First-principles data

Ba2LaTaO6 (barium lanthanum tantalum oxide) (R-3), at a pressure of 8 GPa / DFT (PBE) / volume per atom: 16 A^3/atom
ordered PdGe0.5Si0.5 (P21/m) / SevenNet-l3i5 (machine-learned potential) / volume per atom: 16 A^3/atom
CoNi4Cu5 intermetallic (P-6m2) / EAM (force field) / volume per atom: 12 A^3/atom
V2AlC MAX phase (P63/mmc), +1% biaxial strain in the (0001) plane / PET-OMAD-S (machine-learned potential) / volume per atom: 12 A^3/atom
In3Sb (indium antimonide) (Pmm2), (100)-plane biaxial strain: -3.6% / DFT (PBE) / volume per atom: 27 A^3/atom
ordered Ta0.5Nb0.5Ru (P4/mmm), (001)-plane biaxial strain: -1.6% / DFT (PBEsol) / volume per atom: 15 A^3/atom
orthorhombic ZnSiN2 (Pna21) / DFT (PBE) / volume per atom: 11 A^3/atom
CrTiCN (Pm) / MACE-MPA-0 (machine-learned potential) / volume per atom: 9 A^3/atom
Y4VGa12 (Im-3m) / DFT (PBE) / volume per atom: 19 A^3/atom
ThGa2C (thorium gallium carbide) (R-3m) / r2SCAN+SOC / volume per atom: 19 A^3/atom
IrNiSi2 (Pmn21) / DFT-LDA / volume per atom: 13 A^3/atom
bcc elemental tin / GFN1-xTB (tight binding) / volume per atom: 20 A^3/atom; vs expt.: Sn (I41/amd): volume 27.05 Å³/atom (diffraction)
CsCl-type CsI (Pm-3m), at 3 GPa / r2SCAN meta-GGA / volume per atom: 42 A^3/atom; vs expt.: CsI (Pm-3m) at ambient pressure: volume 47.62 Å³/atom (diffraction)
TiBiRu2O6 (titanium bismuth ruthenium oxide) (R3) / PET-OMat-S (machine-learned potential) / volume per atom: 12 A^3/atom
Y4IrCuZn2 (R-3m) / PET-MAD-S 1.6 (machine-learned potential) / volume per atom: 21 A^3/atom
OsNi2Si (osmium nickel silicide) (Fm-3m) / DFT (PBEsol) / volume per atom: 12 A^3/atom
Li2RhInO4 (P-3m1) / MACE-MPA-0 (machine-learned potential) / volume per atom: 13 A^3/atom
CuC5N3H4S (P21), (001)-plane biaxial strain: -1% / PBE+D3(BJ) / volume per atom: 11 A^3/atom; vs expt.: unstrained CuC5N3H4S (P21): volume 12.08 Å³/atom (293 K, diffraction)
luzonite-type In0.25Ga0.75As / r2SCAN+D4 / volume per atom: 24 A^3/atom
wurtzite cadmium(II) selenide, (0001)-plane biaxial strain: -2.4% / PET-OMAD-S (machine-learned potential) / volume per atom: 27 A^3/atom; vs expt.: unstrained CdSe (P63mc): volume 28.05 Å³/atom (diffraction)
Ga3Al4As7 (R3m), R3m order with 43% unlike pairs / DFT (PBE) / volume per atom: 24 A^3/atom
B2 AuZn (Pm-3m) / r2SCAN meta-GGA / volume per atom: 16 A^3/atom; vs expt.: volume 16.23 Å³/atom (diffraction)
ordered Rb0.5K0.5H2N (Pm), uniaxial [100] strain of +0.75% / r2SCAN meta-GGA / volume per atom: 14 A^3/atom
InGaAlSb3 (indium gallium aluminum antimonide) (P3m1) / DFT-LDA / volume per atom: 30 A^3/atom